DFT results

1. ordered Ba0.5Ca0.5Br2 in #13: r2SCAN+rVV10 E_f -2.4 eV/atom
2. Y5ScMg6 in #65: r2SCAN E_f -0.1 eV/atom
3. YSc2MgZn4 in R-3m: r2SCAN E_f -0.3 eV/atom
4. Ba3SnP3 in #62: r2SCAN+rVV10 E_f -1.1 eV/atom
5. C10H15N3OS in #2: r2SCAN+rVV10 E_f -0.2 eV/atom
6. Ba2CdThS5 in Cmc21: r2SCAN+rVV10 E_f -2.1 eV/atom
7. SrEuTiO4 in #107: r2SCAN E_f -3.4 eV/atom
8. Li2SrPH in Cmcm: r2SCAN E_f -0.9 eV/atom
9. PuAl3 in #221: r2SCAN E_f -0.4 eV/atom; vs measured: PuAl3 (phase not stated): formation enthalpy -0.4685 eV/atom
10. Mg11Cu4In9 in #65: r2SCAN E_f -0.1 eV/atom
11. EuMn2P2 in #164: r2SCAN E_f -1.0 eV/atom
12. Ba2Pt2Sn in #15: r2SCAN E_f -0.9 eV/atom
13. SrRh2B2 in #139: r2SCAN E_f -0.6 eV/atom
14. C12H32Br2CoO10 in #2: r2SCAN+rVV10 E_f -0.5 eV/atom
15. Sc3Pd2Zn in #123: r2SCAN E_f -0.7 eV/atom
16. D023 ZrAl3 in #139: r2SCAN E_f -0.5 eV/atom; vs measured: formation enthalpy -206.4 kJ/mol (D023 tetragonal (tI16), 298 K, solution calorimetry in liquid Al)
17. BaPdPbSn2 in #107: r2SCAN E_f -0.6 eV/atom
18. C16H48Si8 in P-1: r2SCAN+rVV10 E_f -0.2 eV/atom
19. MoI3 in #11: r2SCAN+U+rVV10 E_f -0.1 eV/atom; vs measured: MoI3 (phase not stated): formation enthalpy -113 kJ/mol
20. Rb2NpO2Br4 in #12: r2SCAN+U E_f -2.1 eV/atom
21. La6GaTe5 in #12: r2SCAN+rVV10 E_f -1.7 eV/atom
22. ZrRhPt in #194: r2SCAN E_f -1.0 eV/atom
23. Ba2AcNpO6 in P21/c: r2SCAN+U E_f -3.4 eV/atom
24. Na3Cr2SbTe6 in #12: r2SCAN+rVV10 E_f -0.7 eV/atom